Ti2W3N5 in P-6m2 was studied in SCAN, where its density of states within about 0.4 eV of the Fermi energy equals 0.280 states/eV per atom. Within DFT (r2SCAN), a N dopant on an O site (N_O) (4-fold site) in NaBa2Ta3O9 in P-3m1 (1/18 substitution) is found to have a density of states within about 0.4 eV of the Fermi energy of 0.178 states/eV per atom. Within rMS-RPBEl, a neutral Cu interstitial (Cu_i) in Na2MnSnSe4 in P-4 (32 atoms per supercell, pure elements as reference) (remark: doubtful: it includes the strain energy of another functional's geometry) is found to have an E_form of 1.2 eV. Within DFT (PBEsol), CaMgV4O10 in Amm2 (remark: doubtful: the cell and its end members may not have kept one structure) is found to have a MgV2O5–CaV2O5 mixing energy (Cmcm endmembers as reference) of 11.57 meV atom⁻¹. The (001) surface plane of Sr2O5I in C2 (5.6 Å slab) was studied in vdW-DF2, where its density of states within about 0.2 eV of the Fermi energy equals 0.574 states/eV per atom. Within DFT (LDA), the (11-20) surface plane of RbMgIrCl6 in P312 (12.5 Å slab) (remark: doubtful: it includes the strain energy of another functional's geometry) is found to have a surface energy of 0.5 J m⁻². A Sb dopant on an As site (Sb_As) in CeNiAs in P-6m2 (1/8 substitution) was studied in DFT (PBEsol), where its length of lattice vector a equals 4.090 Å, its cell parameter along the c axis equals 3.901 Å, its mean distance between the dopant and its 3 nearest neighbours equals 2.463 Å and its relative change in volume per atom equals 2.131 %. The (100) surface plane of Cu2InSn in Pmmn (4.1 Å slab) was studied in SevenNet-l3i5 (machine-learned potential), where its surface energy equals 0.7 J m⁻². The (110) surface plane of ZnCN2 in I-42d (15.5 Å slab) was studied in r2SCAN+D3(BJ), where its calculated direct gap Eg,dir equals 3.860 eV. A neutral H interstitial in Mg4Pt2Ag in R-3m (28-atom cell) was studied in DFT (PBEsol), where its density of states within about 0.4 eV of the Fermi energy equals 0.328 states/eV per atom. Within PBEsol+D3(BJ), the (001) surface of LiO2 in Pbca (11.0 Å film) (remark: doubtful: it includes the strain energy of another functional's geometry) is found to have a surface energy of 0.6 J m⁻². Within WC, the (010) surface of InAl2AsSb2 in Imm2 (19.4 Å film) is found to have an IP of 4.7 eV. A Hg dopant on an Al site (Hg_Al) (site 2 of 2) in In3Al2As2Sb3 in Cm (1/6 substitution) was studied in PET-OMat-S (machine-learned potential), where its energy of substitution equals 0.6 eV. Within LDA (VWN), the (111) surface plane of L12 UPb3 (10.9 Å slab) (remark: not the ground state) is found to have a density of states within about 0.2 eV of the Fermi energy of 2.673 states/eV per atom, a spin polarization ratio near the Fermi energy of 80.03 % and a highest spin moment of any atom of 2.376 μB. Within DFT (r2SCAN), the (010) surface plane of Sr2ZnPBi in P21/m (6.7 Å slab) is found to have a surface energy of 0.8 J m⁻². Within DFT (PBEsol), Nb4B2SnAs in P-6m2 is found to have a lowest q = 0 optical phonon frequency ν_opt (minus sign if imaginary) of 90.82 1/cm. PtNi5Al6 in P4/mmm was studied in v2-sregTM, where its density of states within about 0.4 eV of the Fermi energy equals 0.422 states/eV per atom. The (11-20) surface plane of SiSn in P63mc (6.3 Å thick hydrogen-passivated film) was studied in DFT (PBEsol), where its IP equals 5.0 eV. Ti2CoNi2Si4 in P3m1 was studied in SevenNet-0 (machine-learned potential), where its B0 equals 151 GPa. The (11-20) surface plane of BaZnSi in P63/mmc (4.3 Å slab) was studied in DFT (r2SCAN), where its average nearest-neighbor distance equals 2.633 Å, its film thickness measured between the outermost atomic centers equals 2.525 Å and its shortest interatomic distance d_min equals 2.288 Å. The (010) surface of ScAu5 in C2/m (6.1 Å film) was studied in DFT (PBEsol), where its surface energy equals 1.3 J m⁻². Within DFT (PBEsol), Pb substituting for Tl in NaTlO in Pmmn (1 in 8) (remark: doubtful: the moment doesn't fit the electron count, so bands are partly filled on this k-mesh) is found to have a net spin magnetic moment per cell of 0.630 μB and a highest spin moment of any atom of 0.030 μB. Within DFT (LDA), a nanosheet of MoTe2 in P63mc (2 ML) is found to have a cleaving energy of 0.2 J m⁻². The (100) surface plane of SrMg2In6 in Immm (4.4 Å slab) was studied in r2SCAN+SOC, where its calculated energy gap equals 0.0 eV. A nanosheet of PdP2S6 in C2 (thickness 1 layer) was studied in DFT (r2SCAN), where its electron affinity equals 5.4 eV. The (100) surface of Ni4CuSn in C2/m (11.5 Å film) was studied in DFT (PBEsol), where its workfunction equals 4.5 eV. Within DFT (r2SCAN), body-centered tetragonal Ga is found to have a density of states within about 0.4 eV of the Fermi energy of 0.369 states/eV per atom. Within r2SCAN+rVV10, CoAsTe in P213 is found to have a calculated energy gap of 0.6 eV. Within DFT (PBEsol), Ru5Co3 in P3m1 is found to have a length of lattice vector a of 2.641 Å and a cell parameter along the c axis of 16.32 Å. A Zn dopant on a Co site (Zn_Co) in double perovskite Sr2CoNbO6 in Fm-3m (1/4 substitution) was studied in DFT (r2SCAN) (remark: doubtful: the cells may be in different spin or electronic states, so their differences needn't come from the stated change), where its length of lattice vector a equals 7.927 Å, its mean distance between the dopant and its 6 nearest neighbours equals 2.038 Å and its relative change in volume per atom equals 6.215 %. In experiments on undoped CaMoO4 (tetragonal scheelite, I41/a), the band gap is 4.5 eV (single crystal, optical absorption). Within GW (G0W0@r2SCAN), a S dopant on an O site (S_O) in scheelite-type CaMoO4 (1/16 substitution) is found to have a calculated maximum gap around the Fermi energy of 4.464 eV and a calculated energy separation between the highest filled and lowest empty states of 4.464 eV. Within TM, a Ru dopant on a Fe site (Ru_Fe) in Nb2Fe3Co in R-3m (1/12 substitution) (remark: doubtful: it includes the strain energy of another functional's geometry) is found to have an energy of substitution of 0.1 eV.